Computed values

intermetallic TiCo₂PtAl₂ in Amm2, in the unit cell of TiCo₂NiAl₂ by MS-B86bl -> theoretical VBM–CBM gap 0.00 eV
Cd3SSeTe in Imm2 by DFT (PBEsol) -> theoretical VBM–CBM gap 0.44 eV
lithium vanadium oxide Li₃VO₄ in P2/c, uniaxial strain ε = -3% along [010] by HSE06 hybrid DFT -> theoretical VBM–CBM gap 3.75 eV; vs measured: unstrained Li3VO4 (Pmn21): optical gap 3.87 eV (single crystal, UV-visible transmission edge)
ordered Ba₀.₇₅Sr₀.₂₅CuO₂ in Cm by sX-LDA -> theoretical VBM–CBM gap 0.00 eV
iron nickel germanide Fe₂Ni₉Ge in P4/mmm by PBEsol+DMFT -> theoretical VBM–CBM gap 0.00 eV
calcium carbide CaC₂ in I4/mmm by B3LYP -> theoretical VBM–CBM gap 3.08 eV
zinc indium antimonide Zn₂InSb₂ in I4/mmm by sX-LDA -> theoretical VBM–CBM gap 0.00 eV
In₅GeS₄ in I4/m by DFT (PBEsol) -> theoretical VBM–CBM gap 0.00 eV
C₃₀H₁₂O₄ in P1̄ by DSH -> theoretical VBM–CBM gap 2.65 eV; vs measured: C30H12O4 (P-1): optical gap 2.2 eV (film, UV-vis absorption onset)
Pd6Si in P4/mmm, at 2 GPa by r2SCAN+SOC -> theoretical VBM–CBM gap 0.00 eV
tantalum niobium vanadium nitride TaNbVN₃ in P3m1, +0.5% equibiaxial strain in (0001) by rev-vdW-DF2 -> theoretical VBM–CBM gap 0.00 eV
Na2O in P42/mnm by HSE06 hybrid DFT -> theoretical VBM–CBM gap 2.43 eV